Computed values

Calculations on orthorhombic V2MgO4 [Imma] (shear strain of +3% between the [100] and [001] directions) with PBE yield an electronic DOS in a window of about ±0.4 eV centered on the Fermi energy of 0.426 states/eV per atom, a degree of spin polarisation around E_F of 92.40 %, a largest atomic spin magnetic moment of 2.034 μB, an energy difference ΔE with respect to the unstrained lattice of 2.491 meV per atom and a τ of 2.474 GPa. When unstrained V2MgO4 (tetragonally distorted spinel, I-4m2) is measured, the ordered moment is 0.47 μB (for V, neutron diffraction).